Simulation summary

At the HSEsol level, YPt2Al [R-3m] shows a computed E_gap of 0.00 eV.
According to HSE06, K-site Sr in K2HfTaO6 [Fm-3m] (sublattice concentration 1/8) has a density of states within about 0.4 eV of the Fermi energy of 0.344 states/eV per atom.
At the PBEsol level, a neutral Ti monovacancy (next to 4 Ni, 6 Si and 2 Ti) in HfTi3Ni3Si5 [Pm] (24 atoms per supercell, pure elements as reference) shows a formation energy E_f of 2.33 eV.
At the r2SCAN level, Ag-site W in Ag2CdGeS4 [Pmn21] (sublattice concentration 1/8) shows a computed energy gap between occupied and unoccupied states of 0.068 eV.
According to LDA, YPt2Cu [I4/mmm] (remark: doubtful: it includes the strain energy of another functional's geometry) has a formation enthalpy of -0.73 eV per atom.
According to HSE06, La-site Hf (site 2 of 5) in MgLa12In3 [P4/mmm] (4.17% Hf-doped) (remark: doubtful: the cells may differ in a second way, such as a distortion that only some of them made, so their differences needn't come from the stated change) has a density of states within about 0.4 eV of the Fermi energy of 0.967 states/eV per atom.
At the PBEsol level, a neutral C interstitial in RuCu5 [C2/m] (30-atom cell) shows a density of states within about 0.4 eV of the Fermi energy of 0.478 states/eV per atom.
At the optB88-vdW level, neutral Ga on the Ti site (site 1 of 2) in Ti6GaSi [P-6m2] (24 atoms per supercell, pure elements as reference) (remark: doubtful: it includes the strain energy of another functional's geometry) shows a formation energy E_f of 0.13 eV.
According to HSE06, W-site Nb in HfW4O12 [I4/mmm] (sublattice concentration 1/16) has a ΔE_sub of -2.75 eV.
According to HSE06, CuV2O6(110) surface [P-1] (6.4 Å thick film) has a highest spin moment of any atom of 0.752 Bohr magnetons.
According to HSE06, Y3GeTe2(010) surface [C2/m] (6.3 Å thick film) has a WF of 3.38 eV.
At the r2SCAN level, S substituting for N in Hf6NO [P-31c] (1 in 4) shows a cell length a of 5.587 Å, a c-axis length of 10.45 Å, a mean distance between the dopant and its 6 nearest neighbours of 2.429 Å and a volumetric strain based on volume per atom of 2.400 %.
In the lab, SrHI (P4/nmm) shows a volume of 26.91 Å³/atom (diffraction). At the rVV10 level, SrHI [P4/nmm] shows a mean atomic volume of 26.3 Å³/atom.
At the r2SCAN level, Mn4GeS8 [R-3m] shows a density of states within about 0.4 eV of the Fermi energy of 0.319 states/eV per atom, a spin polarization near the Fermi level of 85.47 % and a highest spin moment of any atom of 4.163 Bohr magnetons.
At the HISS level, a neutral Si self-interstitial in ordered CaPd2Ge1.5Si0.5 [P-4m2] (cell size N_atoms = 30) shows a density of states within about 0.4 eV of the Fermi energy of 0.338 states/eV per atom.
At the HSE06 level, Ba4SnF10(100) surface [I4/m] (9.6 Å thick film) shows a VBM depth below vacuum of 4.55 eV.
According to r2SCAN+SOC, Ir-site Ag in TiIrAl5 [P4/mmm] (sublattice concentration 1/4) has a density of states within about 0.4 eV of the Fermi energy of 0.427 states/eV per atom.
At the HSE06 level, a thin (0001)-oriented layer of CoNi3Cu2 (film thickness ~12 Å) (remark: doubtful: the run may have ended in a false, metastable or unconverged electronic or spin state) shows a density of states within about 0.2 eV of the Fermi energy of 0.280 states/eV per atom, a spin polarization near the Fermi level of 4.18 % and a highest spin moment of any atom of 2.229 Bohr magnetons.
According to LDA, In-site Hg (site 1 of 2) in In3GaAl2Sb6 [P2] (sublattice concentration 1/6) (remark: doubtful: it includes the strain energy of another functional's geometry) has a ΔE_sub of 0.69 eV.
According to GW (G₀W₀@r2SCAN), Si-site Re in chalcopyrite MgSiP2 [I-42d] (sublattice concentration 1/8) has a computed energy gap between occupied and unoccupied states of 0.558 eV.
According to PBEsol, BaScCuTe3 [Cmcm] has a formation enthalpy of -1.17 eV per atom.
At the HSE06 level, Se-site P (site 2 of 2) in Ca2MgSe3 [Immm] (sublattice concentration 1/15) (remark: doubtful: it includes the strain energy of another functional's geometry) shows a ΔE_sub of 3.51 eV.
At the r2SCAN level, a neutral Ta monovacancy (next to 6 Mo, 2 Nb and 6 Ta) in Ta4NbMo3 [Pmmm] (cell size N_atoms = 32) shows an average nearest-neighbor outward relaxation at the defect site of -0.039 Å and a maximum change in position of a host atom of 0.180 Å.
According to HSE06, the (100) surface of Y2Sb [P4/nmm] (11.0 Å film) has a density of states within about 0.2 eV of the Fermi energy of 0.860 states/eV per atom.